When neutral Vac_Ho in Ir₅Ho₆ [Immm] (Ho-rich chemical potentials) is calculated with r2SCAN meta-GGA, the energy of formation is 3.31 eV. We ran r2SCAN+rVV10 on Nb₃Ag₂O₇F₃ [P2₁] and found that its volumetric mass density is 5.95 g/cc and its cohesion energy is 5.78 eV/atom. When the (0001) GeNb₂MoS₆ surface [P6₃/mcm] is calculated with r2SCAN+rVV10 (remark: may be polar), the surface energy per unit area is 0.60 J m⁻². We ran r2SCAN+rVV10 on Nb2Sn2C [R-3m] and found that its volumetric mass density is 8.31 g/cc, its cohesion energy is 5.98 eV/atom and its N(E_F) is 0.463 per eV per atom. When MoGaTe₂Se [R3m] is calculated with r2SCAN+rVV10, the volumetric mass density is 6.54 g/cc, the formation energy with respect to competing phases is 60 meV/atom and the cohesion energy is 3.76 eV/atom. When SnZnCa₂ [Fm3̄m] is calculated with HSE06 hybrid DFT, the calculated band-gap energy is 0.00 eV. When ordered MnGe₀.₇₅Si₀.₂₅ [R3] is calculated with r2SCAN meta-GGA (remark: the magnetic order is undecided), the magnetic moment is 1.14 Bohr magnetons per atom. In experiments on BiNa3O4 (P2/c), the band gap is 2.61 eV (monoclinic, powder). We ran evGW0 from r2SCAN on BiNa₃O₄ [P2/c] and found that its lowest direct quasiparticle bandgap at the evGW₀ level is 3.65 eV. When the (213̄1) Ga₃Ca₃SbSi₂O₁₄ surface [P321] is calculated with r2SCAN meta-GGA (remark: may be polar), the surface energy per unit area is 1.32 J m⁻². When interstitial H in Fe5Al3 [Cmmm] is calculated with r2SCAN meta-GGA, the change in total magnetization of the cell upon insertion of one H atom is -0.57 Bohr magnetons and the drop in the cell's total magnetization with one H atom added is 0.57 Bohr magnetons. When SnRa₃O [Imma] is calculated with HSE06 hybrid DFT, the E_f is -1.28 eV/atom. When La₂ON [P4/mmm] is calculated with r2SCAN meta-GGA, the B_0 is 134 GPa.